Calculated properties

ThGeO4 (I41/a) was studied in DFT (r2SCAN), where its volume equals 12.8 Å³/atom. Experiment gives ThGeO4 (I41/amd) a volume of 14.24 Å³/atom (diffraction).